PBE0 predicts that C6HBr2N3O6 (space group C2) has a calculated smallest direct gap of 4.461 eV. evGW@r2SCAN predicts that zinc metasilicate (space group Amm2) has a calculated smallest direct gap of 6.668 eV. HLE17 gives GeSe3 (space group P2_1/m) a calculated smallest direct gap of 0.417 eV. M06-HF gives Pb2Mg2SSe3 (space group P4mm) (at 3 GPa) a calculated smallest direct gap of 5.968 eV. HSE06+D3 predicts that LaZnGeI (space group R-3m) has a calculated smallest direct gap of 1.389 eV. HSE06 predicts that X2-scandium monosilicate (space group C2/c) ((001) biaxial strain, ε = +1.5%) has a calculated smallest direct gap of 6.264 eV. PBEsol predicts that Y4S3O4 (space group Amm2) has a calculated smallest direct gap of 1.976 eV. DD-RSH-CAM predicts that C18H16N4O2 (space group P-1) (at a pressure of 4 GPa) has a calculated smallest direct gap of 3.338 eV. CAM-B3LYP gives Mg6TiO8 (space group Fm-3m) (+2% axial strain along [001] at fixed cross-section) a calculated smallest direct gap of 8.798 eV, an energy relative to the unstrained cell of 2.992 meV/atom and a uniaxial stress, positive in tension of 4.670 GPa. HSE06+D3(BJ) gives C40H60N2O6 (space group P-1) a calculated smallest direct gap of 1.767 eV. Measurements on C40H60N2O6 (P-1) find an optical gap of 1.91 eV (film, optical absorption). HSE06 gives Cd4Mn6TeS3Se6 (space group Pm) (collinear AFM, moments changing sign from one (010) plane to the next) a calculated smallest direct gap of 1.690 eV and a largest spin moment on one atom of 4.471 μB. PBE0 predicts that InAl2P2Sb (space group Imm2) has a calculated smallest direct gap of 1.911 eV. SCAN0 gives Cs2BaSrTe2F2 (space group P4mm) (at a pressure of 1.5 GPa) a calculated smallest direct gap of 2.649 eV. HSE06 predicts that aluminium tantalate (space group P1) (cell parameters taken from GaTaO4) has a calculated smallest direct gap of 4.627 eV. HSE06 gives 2H-gallium(III) phosphide (at a pressure of 4 GPa) a calculated smallest direct gap of 2.300 eV and a hole mass (harmonic mean over directions) of 0.295 m_e. As measured, GaP (P63mc) has a band gap of 2.19 eV (nanostructure, film, 10 K, photoluminescence excitation). As measured, GaP (zincblende, F-43m) at ambient pressure has a hole mass of 0.5 m_e (300 K). DSH gives RbHg2ScTe4 (space group I222) a calculated smallest direct gap of 2.694 eV. MN12-SX predicts that Ca2Al2Se5 (space group P-3m1) has a calculated smallest direct gap of 2.072 eV and a hole mass (harmonic mean over directions) of 0.664 m_e. revPBE0 predicts that In2Ga3As5 (space group Imm2) (+3% equibiaxial strain in (001), other strain components zero) has a calculated smallest direct gap of 0.838 eV. In the lab, Ga0.6In0.4As (alloy, F-43m) shows a band gap of 0.9 eV (polycrystal, direct, n-type, extrapolated to 0 K, optical absorption). evGW@r2SCAN gives stannite Cu2HgSiTe4 (at a pressure of 2 GPa) a calculated smallest direct gap of 0.681 eV. HSE06+D3 predicts that elemental chlorine (space group Cmce) (at a pressure of 6 GPa) has a calculated smallest direct gap of 4.198 eV and a hole mass (harmonic mean over directions) of 0.974 m_e. rSCAN predicts that trirutile-type MgBi2O6 ([110] axis strained uniaxially by -1.5%) (remark: doubtful: the gap is so narrow that the bands may be crossed or inverted) has a calculated smallest direct gap of 0.045 eV. Experimentally, unstrained MgBi2O6 (P42/mnm) has an optical gap of 1.61 eV (diffuse reflectance). HSE06 gives Cd3Zn3Se5Te (space group P3m1) ((0001) biaxial strain, ε = +0.8%) a calculated smallest direct gap of 1.369 eV, an energy relative to the unstrained cell of 0.829 meV/atom and a mean in-plane stress, positive in tension of 0.751 GPa. rVV10 predicts that C4H5NO4S (space group P-1) (+4.5% biaxial strain in the (001) plane) has a calculated smallest direct gap of 3.565 eV. BLYP predicts that cadmium metaniobate (space group C2/m) has a calculated smallest direct gap of 3.419 eV.